(010) Br4InRb surface [P21/c], 10.8 Å thick layer
functional: r2SCAN
ionisation energy: 7.08 eV

MgO [F-43m], neutral O interstitial, 32-atom cell, O-rich
functional: SevenNet-0 (machine-learned potential)
energy of formation: 1.58 eV

Mg2SnZnO4 [I4mm], (110) surface, 4.3 Å film
functional: PBE
EA: 2.43 eV

O9Pb3Ti2Zr [Pm], iron-for-titanium substitution (FeTi) (6-fold site), 1 out of 4
functional: PBEsol
unit-cell edge length a: 5.721 angstrom
length of lattice vector b: 4.023 angstrom
lattice parameter c: 8.845 angstrom
⟨d_NN⟩ (dopant site, 6-fold coordination): 1.951 angstrom
lattice volume change on a per-atom basis: -0.977 %

(100) Pb6S5Se surface [C2/m], 6.4 Å thick layer
functional: PBE
surface energy γ: 0.48 J m⁻²

AlGe2Ni12Si [I4/mmm]
functional: LDA
remark: doubtful: it includes the strain energy of another functional's geometry
ΔH_f: -0.36 eV atom⁻¹

PdNiSi2 [P21], (100) surface, 9.1 Å film
functional: MACE-MPA-0 (machine-learned potential)
surface energy γ: 1.05 J m⁻²

WP2 [C2/m]
functional: PBEsol
atomic volume: 14.4 Å3/atom
experiment: volume 14.60 Å³/atom (diffraction)

(11-20) N4NbSc2Ta surface [P-6m2], 6.2 Å thick layer
functional: PBEsol
WF: 2.85 eV

Sb4As3Br3 [P-1], Se substituting for Br (next to 6 Sb), 1 in 9
functional: LDA
density of states within about 0.4 eV of the Fermi energy: 0.225 states/eV per atom

Al2AsP [R3m]
functional: r2SCAN
calculated largest gap near E_F: 1.738 eV
calculated energy separation between the highest filled and lowest empty states: 1.738 eV

ZrNbC2 [R-3m]
functional: optB88-vdW
remark: doubtful: it includes the strain energy of another functional's geometry
ΔH_f: -0.86 eV atom⁻¹

(110) body-centered cubic V surface, 8.4 Å thick layer
functional: PBEsol
WF: 4.90 eV
experiment: V (Im-3m): work function 4.44 eV (contact potential)

(110) GePtZr surface [F-43m], 8.7 Å thick layer
functional: HSE06
calculated direct band gap: 0.353 eV

Mg2HfSnO6 [R3]
functional: PBEsol
ΔH_f: -2.75 eV atom⁻¹

AlAsGa2P2 [Imm2]
functional: PBEsol
Hill shear modulus: 47.41 GPa
E_Hill: 118.8 GPa

KMo3S3 [P63/m], (0001) surface, 4.4 Å film
functional: PBE
ionisation energy: 4.08 eV

L10 AgPd
functional: PW91
density of states within about 0.4 eV of the Fermi energy: 0.565 states/eV per atom
highest phonon frequency at q = 0 for the cell used in the calculation: 184.9 1/cm

L10 NiZn
functional: vdW-DF2
density of states within about 0.2 eV of the Fermi energy: 0.300 states/eV per atom
Fermi velocity averaged over the Fermi surface: 7.551 10⁵ m/s

W2Mo2S5Se3 [P3m1], neutral W vacancy (site 1 of 2), 36-atom cell
functional: PBE+D3(BJ)
remark: doubtful: the moment doesn't fit the electron count, so bands are partly filled on this k-mesh
total magnetic moment per cell: 0.690 Bohr magnetons
highest spin magnetic moment among all atomic sites: 0.079 Bohr magnetons

C2I2LaY [Cm], sheet, number of layers: 1
functional: LDA
density of states within about 0.2 eV of the Fermi energy: 0.259 states/eV per atom

β-InSe [P63/mmc], sheet, 3 layers
functional: PBEsol+D3
EA: 4.61 eV
experiment: InSe (layered, R3m): electron affinity 4.45 eV (few layers)

rock-salt CsF [Fm-3m], K substituting for Cs, 1 in 16
functional: HSE06@PBE
calculated largest gap near E_F: 7.377 eV
calculated energy separation between the highest filled and lowest empty states: 7.377 eV
experiment: undoped CsF (Fm-3m): band gap 10.0 eV

(11-20) Cd2S4SeZn3 surface [R3m], 4.0 Å thick layer
functional: PBEsol
average nearest-neighbour interatomic distance: 2.319 angstrom
z_max − z_min of the slab's atomic positions: 2.583 angstrom
separation of the closest pair of atoms: 2.238 angstrom

Se8SnTaTi2 [P2/m], neutral missing selenium atom (VSe) (site 3 of 4), 24-site supercell, all Δμ = 0 relative to the elemental phases
functional: SevenNet-0 (machine-learned potential)
remark: doubtful: it includes the strain energy of another functional's geometry
energy of formation: 1.74 eV

S3Sb4Te3 [Cm], sheet, 2 monolayers
functional: HSE06@PBE
remark: doubtful
EA: 5.15 eV

Al5NP4 [Imm2], (100) surface, 3.7 Å film
functional: PBE+D3(BJ)
ionisation energy: 5.99 eV

(110) O4TiZr surface [Pmc21], 10.7 Å thick layer
functional: PBE
remark: doubtful: it includes the strain energy of another functional's geometry
surface energy γ: 0.39 J m⁻²

Ge3Se2SnTe2 [Pm]
functional: PBE0@PBE
calculated largest gap near E_F: 1.036 eV
calculated energy separation between the highest filled and lowest empty states: 1.036 eV

Zr3C2 [R-3c], Hf substituting for Zr, 16.7% Hf
functional: PBEsol
unit-cell edge length a: 5.687 angstrom
lattice parameter c: 16.02 angstrom
⟨d_NN⟩ (dopant site, 4-fold coordination): 2.288 angstrom
lattice volume change on a per-atom basis: -0.765 %

As4Ga3In [Cm]
functional: PBEsol
calculated band-gap energy: 0.00 eV
experiment: In0.25Ga0.75As (alloy, F-43m): band gap 1.18 eV (film, strained on GaAs, optical measurement)

CLiNaO3 [C2/m]
functional: RPBE+D3
remark: doubtful: it includes the strain energy of another functional's geometry
ΔE_mix vs. C2/m Na2CO3 and C2/m Li2CO3: 57.29 meV atom⁻¹